Simulation summary

compound  symmetry  case  theory  remark  result  experimental value
In6CuCo5  Cmmm  -  r2SCAN  doubtful  minimum optical phonon frequency ω_min at the Γ point (imaginary modes negative) 64.72 cm^-1  -
CrRb3O8  I-42m  -  HSE06  -  maximum site-projected spin moment 1.147 μB  -
AlZn2NSe2  Cmc21  -  SevenNet-0+D3(BJ) (machine-learned potential)  -  formation energy from the elements -0.72 eV per atom  -
Li4Cl2IBr  I-4  -  PBEsol  doubtful  hole effective mass (harmonic mean over directions) 1.924 m_e  -
Nb2Ni7  C2/m  -  r2SCAN  -  shortest Nb–X distance (X in the first shell) 2.631 Å; distance from Nb to its farthest first-shell neighbor 3.340 Å  -
Rb2MgMnF6  P4/mmm  +1.5% biaxial strain in the (001) plane, other dimensions held  DSH  not the ground state  maximum site-projected spin moment 4.727 μB  -
Al3AgNiPtZr3  P-6  -  HSE06  -  minimum optical phonon frequency ω_min at the Γ point (imaginary modes negative) 99.20 cm^-1  -
Rb2NiF4  I4/mmm  spins parallel  EV93  -  net spin moment 0.29 Bohr magnetons per atom  -
Cu3Co4  I4/mmm  -  r2SCAN  -  cell volume per atom 11.2 Å³ per atom  -
HfCa2O4  I4/mmm  -  SevenNet-0 (machine-learned potential)  without LO-TO splitting  highest phonon wavenumber at q = 0 (without LO–TO splitting) 647 cm^-1  -
Ga3LiCa  I-4m2  uniaxially strained by -3% along [100]  PBEsol  -  cell volume per atom 18.7 Å³ per atom  -
C10H8Br2Fe  P21  P = 4 GPa  SCAN+rVV10  -  computed VBM–CBM gap 3.15 eV  -
Ni2PdCu5  I4/mmm  -  r2SCAN  -  formation energy from the elements 0.00 eV per atom  -
Cu4Pd  P42/m  +2.4% equibiaxial strain in (001)  PET-MAD-S 1.6 (machine-learned potential)  -  cell volume per atom 12.4 Å³ per atom  unstrained Cu4Pd (P42/m): volume = 12.44 Å³/atom (diffraction)
AuPd3Zr4  Pm  -  MACE-MPA-0 (machine-learned potential)  -  minimum optical phonon frequency ω_min at the Γ point (imaginary modes negative) 56.69 cm^-1  -
SnGe3C6  Imm2  -  AM05  -  density of states within about 0.2 eV of the Fermi energy 0.133 states/eV per atom  -
TiZrHf2N4  Pmmm  -  HSE06  -  cell volume per atom 11.1 Å³ per atom  -
stannite-type CuMn2InSe4  I-42m  +1% uniaxial strain along [110]  HSE06  -  computed VBM–CBM gap 1.87 eV  -
Al4PtCoRh2  R-3m  -1% equibiaxial strain in (0001)  r2SCAN  doubtful  E(ε) − E(0) 3.406 meV per atom; half-trace of the in-plane stress tensor (compression negative) -4.172 GPa  -
Zn5Cd2Te7  R3m  +1% equibiaxial strain in (0001)  r2SCAN  -  cell volume per atom 30.8 Å³ per atom  -
PtFe5Cr  R3m  with the lattice vectors of CrFe5Ni  PBEsol  -  density of states within about 0.2 eV of the Fermi energy 1.314 states/eV per atom; spin polarisation near the Fermi level 8.44 %; maximum site-projected spin moment 1.035 μB  -
Zn4Cd4Se7Te  Pmm2  applied [001]–[100] shear of +1.5%  GW (G0W0@HSE06)  -  computed VBM–CBM gap 1.78 eV  -
Pb4SrBaO6  Amm2  -  PBEsol+D3  doubtful: it includes the strain energy of another functional's geometry  formation energy from the elements -1.68 eV per atom  -
Zn2Pd5Cd  P42/mmc  -  PBEsol  -  density of states within about 0.4 eV of the Fermi energy 0.363 states/eV per atom; relative energy vs. I4/mmm ordering -27.28 meV per atom  -
BaBiSbO6  P312  -  SevenNet-0 (machine-learned potential)  -  cell volume per atom 17.3 Å³ per atom  -
MnCo2Sn  Fm-3m  +1.5% biaxial strain in the (111) plane  HSE06  -  computed VBM–CBM gap 0.00 eV  -
Ni2CuIn  P4/mmm  -  PBEsol  -  cell volume per atom 12.8 Å³ per atom  -
Pb3CdSe2Te2  R-3m  -  GFN1-xTB (tight binding)  without LO-TO splitting  highest phonon wavenumber at q = 0 (without LO–TO splitting) 171 cm^-1  -
perovskite UKO3  -  -  PBEsol  without LO-TO splitting  highest phonon wavenumber at q = 0 (without LO–TO splitting) 442 cm^-1  -
B2 TiNi  Pm-3m  P = 8 GPa  WC  -  density of states within about 0.2 eV of the Fermi energy 1.307 states/eV per atom; avg. Fermi velocity vF 3.602 10⁵ m/s  -
IrCo6Pt5  Cmmm  -  PBEsol+DMFT  -  largest screened d-shell local moment in the paramagnetic phase 1.175 μB; max. instantaneous d moment 1.779 μB; quasi-particle mass in units of the bare band mass 2.589  -
CdSnO3  R-3c  -  SevenNet-0+D3(BJ) (machine-learned potential)  -  elastic constant C44 63.15 GPa; ν_VRH 0.324; longitudinal sound velocity vl (polycrystalline) 5.872 km/s; S-wave velocity of the polycrystalline material 2.994 km/s; θD^el 429.0 K  CdSnO3 (perovskite structure, Pnma): longitudinal speed of sound = 6.33 km/s (polycrystal), transverse speed of sound = 3.38 km/s (polycrystal)